DFT results

| Formula | Symmetry | Case | Theory | Average volume per atom [Å^3/atom] | experiment |
|---|---|---|---|---|---|
| VSnO2 | R-3m | - | PBEsol | 13.3 | - |
| ordered PbZr0.5Ti0.5O3 | Pmm2 | +0.75% biaxial strain parallel to (001) | PBEsol | 13.6 | - |
| ordered Hg0.6Zn0.4S | R3m | -1% biaxial strain parallel to (11-20) | MACE-MPA-0+D3(BJ) (machine-learned potential) | 23.1 | - |
| C4H5NO3 | P2_12_12_1 | at 2 GPa | rVV10 | 8.2 | C4H5NO3 (P212121) at ambient pressure: volume = 9.60 Å³/atom (295 K, diffraction) |
| ordered Ba0.25Sr0.75O2 | Fmmm | -1% strain applied along the [001] axis | vdW-DF | 16.8 | - |
| Ca2C | Fm-3m | - | r2SCAN | 20.6 | - |
| RhLi7 | Fm-3m | - | SCAN+rVV10 | 15.1 | - |
| MnPt4Li3 | Pmmm | - | HSE06 | 13.9 | - |
| ordered Hf0.5Zr0.5NiGe | Pmn2_1 | - | PBEsol | 15.1 | - |
| C6H16B2Cl4N2 | P-1 | - | r2SCAN+D3(BJ) | 9.8 | - |
| Y5Ti3N8 | R-3m | +0.8% uniaxial strain along [1-100] | PET-OMat-S (machine-learned potential) | 12.6 | - |
| YScNb3C4 | Cm | -1.2% biaxial strain in the (001) plane | r2SCAN | 13.3 | - |
| ReMo2Se4Te2 | P3m1 | - | r2SCAN+rVV10 | 23.1 | - |
| C5FeO5 | C2/c | at 1 GPa | r2SCAN+rVV10 | 13.8 | C5FeO5 (C2/c) at ambient pressure: volume = 16.01 Å³/atom (diffraction) |
| Nb3Mo13 | Amm2 | at 5 GPa | PET-OMAD-S (machine-learned potential) | 15.4 | - |
| Zr2N2O | I4/mmm | +2% biaxial strain parallel to (100) | SCAN+rVV10 | 17.9 | - |